AgZn₂InO₄ (I4̄2m, tetragonal), -2% uniaxial strain parallel to [110] by PET-MAD-S 1.6 (machine-learned potential) => cell volume per atom 13.6 A^3/atom
scandium vanadate (ScVO₄) (Cmcm, orthorhombic) by DFT-LDA => cell volume per atom 12.4 A^3/atom; vs experiment: ScVO4 (I41/amd): volume 11.72 Å³/atom (diffraction)
Na₂CdSnBr₆ (R3, rhombohedral) by AM05 => cell volume per atom 31.3 A^3/atom
Al2S3 (Cc) by DFT-LDA => cell volume per atom 20.4 A^3/atom
Na₂Pb₂S₃ (C2/m, monoclinic), -0.75% uniaxial strain parallel to [001] by PET-OMAD-S (machine-learned potential) => cell volume per atom 28.2 A^3/atom
ordered Sr₀.₅Ca₀.₅WO₄ (I4̄, tetragonal) by r2SCAN+rVV10 => cell volume per atom 13.6 A^3/atom
LaIrAs (I41md), -1% biaxial strain in the (100) plane by r2SCAN meta-GGA => cell volume per atom 22.0 A^3/atom
Fe2AlGaGe2 (P4mm) by DFT (PBEsol) => cell volume per atom 14.0 A^3/atom